First-principles data

According to r2SCAN, LaMg3 intermetallic (space group P63/mmc, no. 194) has a formation enthalpy of -0.09 eV/atom. Measurements on LaMg3 (Fm-3m) find a formation enthalpy of -53.6 kJ/mol.

According to mBEEF, C2 Hf1 N2 Ti3 (space group I4/mmm, no. 139) has a formation enthalpy of -1.40 eV/atom.

According to PBEsol, ScPt2Zn intermetallic (space group P4/mmm, no. 123) has a second-order elastic constant C13 of 115.1 GPa, a second-order elastic constant C33 of 336.7 GPa, a second-order elastic constant C44 of 64.08 GPa, a polarization-averaged intraband plasma energy of 5.433 eV, a Drude plasma frequency for light polarized in the basal plane of 6.439 eV and an unscreened plasma frequency along c of 2.373 eV.

At the HSE06+D3(BJ) level, Pt1 S4 Se2 Zr2 (space group P3m1, no. 156) shows a lowest zone-center optical phonon frequency (negative if imaginary) of 31.06 cm⁻¹.

According to PBEsol, SrZn2Ag3 intermetallic (space group P6/mmm, no. 191) has a (ρλ)_c of 8.722 10⁻¹⁶ Ω m².

According to r²SCAN0, CsMgAgTe2 (cesium magnesium silver telluride) (space group I-4m2, no. 119) has a calculated direct band gap of 3.472 eV.

According to PBEsol, Na2SO4 (sodium sulfate) (space group I-42m, no. 121) has an atomic volume of 16.1 Å3/atom. In the lab, Na2SO4 (Cmcm) shows a volume of 12.57 Å³/atom (diffraction).

According to HSE06, MnSi2 (manganese disilicide) (space group Fm-3m, no. 225) has an atomic volume of 14.3 Å3/atom.

According to r2SCAN, Cs3InP2 (cesium indium phosphide) (space group Ibam, no. 72) has an atomic volume of 38.4 Å3/atom. In experiments on Cs3InP2 (P-1), the volume is 38.09 Å³/atom (diffraction).

According to LAK, Hf2NbTiN4 (hafnium niobium titanium nitride) (space group Pmm2, no. 25) has a near-Fermi-level density of states (DOS, window half-width ≈ 0.2 eV) of 0.342 states/eV per atom.

According to HSE06, BaPd2Ga intermetallic (space group R-3m, no. 166) has a calculated band gap of 0.00 eV.

According to PBEsol, Ag2CdPbS2Se2 (space group Fmm2) has an atomic volume of 26.1 Å3/atom.

At the r2SCAN level, D022 tantalum trialuminide (space group I4/mmm, no. 139) (+2.25% shear strain between [100] and [001]) (remark: without LO-TO splitting) shows a highest-frequency Γ mode without LO–TO splitting of 369 cm⁻¹.

According to PBEsol, Mg2Zn3CdS2Se4 (space group P1) (-4.5% biaxial strain in the (100) plane, other dimensions held) has a lowest zone-center optical phonon frequency (negative if imaginary) of 35.53 cm⁻¹.

At the HSE06 level, Br2 Cd1 Cl1 Rb1 (space group P21/m, no. 11) (-0.75% biaxial strain in the (001) plane) shows a calculated band gap of 4.25 eV.

According to PBEsol+D3(BJ), AgAl3As2Te2 (space group P-4m2) (+1.6% biaxial strain in the (100) plane) has an atomic volume of 26.0 Å3/atom.

At the r2SCAN level, Sc4TiO8 (scandium titanium oxide) (space group C2/m, no. 12) (+0.75% biaxial strain in the (010) plane) shows a cell parameter a of 12.05 Å, a unit cell dimension b of 3.097 Å, a unit cell dimension c of 10.20 Å, a density of 3.692 g cm⁻³, an average nearest-neighbor distance of 2.002 Å and a shortest O–X distance (X in the first shell) of 1.986 Å.

According to G0W0+BSE, CaSnF6 (calcium tin fluoride) (space group P312, no. 149) has an electron–hole binding energy of the lowest direct excitonic state of 2.764 eV, a lowest bright exciton energy of 7.362 eV and a BSE refractive index at 589 nm of 1.446.

At the r2SCAN level, face-centered cubic palladium (+0.8% uniaxial strain along [111]) shows a cell parameter a of 3.912 Å, a density of 11.81 g cm⁻³, an average nearest-neighbor distance of 2.756 Å, a shortest Pd–X distance (X in the first shell) of 2.756 Å, a longest Pd–neighbour distance in the first coordination sphere of 2.776 Å and a mean transverse strain ε_trans of -0.271 %. Experiment gives unstrained Pd (Fm-3m) a density of 12 g/cm³ (near STP). Experiment gives unstrained Pd (fcc, Fm-3m) a = 3.891 Å.

At the PBEsol level, Al2WMo intermetallic (space group P4mm, no. 99) shows a Debye temperature derived from elastic moduli of 465.1 K.

At the PBEsol level, NaLiSO4 (lithium sodium sulfate) (space group I-4, no. 82) (remark: without LO-TO splitting) shows a highest-frequency Γ mode without LO–TO splitting of 1094 cm⁻¹.

According to PET-OMat-S (machine-learned potential), Cd2 Hg1 Se1 Te2 (space group Cm, no. 8) has a formation enthalpy of -0.39 eV/atom.

According to HSE06, W2Ru3Ir3 intermetallic (space group Amm2, no. 38) has a calculated band gap of 0.00 eV.

According to r2SCAN, Ta2FeZn3 intermetallic (space group R-3m, no. 166) (on the lattice of Zr2FeZn3) has a net magnetic moment μ of 0.00 μ_B/atom.